Compound, Space group, Case, Theory, V/N [Å³/atom], observed
SrC2-II, -, -, PBEsol, 18.7, volume 19.25 Å³/atom (diffraction)
BeCdO2, I-42d, external pressure of 6 GPa, CHGNet 0.3.0 (machine-learned potential), 10.3, -
NaLaOsH6, F-43m, -, PET-MAD-S 1.6 (machine-learned potential), 10.7, -
VZr3Ti2N6, P-3m1, -, HSE12, 10.4, -
YAuIn, P-62m, -, r²SCAN+rVV10+SOC, 22.4, volume 22.24 Å³/atom (diffraction)
CsLi3Cl4, Cmmm, -, MACE-MPA-0 (machine-learned potential), 24.2, -
Ga3N2As, Imm2, -, PBEsol, 14.4, -
GaIn4P2As3, Imm2, -, r²SCAN, 26.2, -
CaMgYWO6, Cm, -, vdW-DF-C09, 12.5, -
FrK3Br4, Cmmm, -, r²SCAN, 40.2, -
ScGe2SbSe2S3, Cm, -, r²SCAN+rVV10, 23.7, -
Hf2InC, R3m, -, HSEsol, 17.2, -
In3GaAsPSb2, Cm, -0.5% biaxial strain parallel to (001), HISS, 28.6, -
Zn2SSe, I-42d, -, MACE-MPA-0 (machine-learned potential), 21.9, -
InAl2SbAs2, Immm, -, HISS+SOC, 21.5, -
Sn2ZrS4Te2, P3m1, -, vdW-DF3-opt2, 25.3, -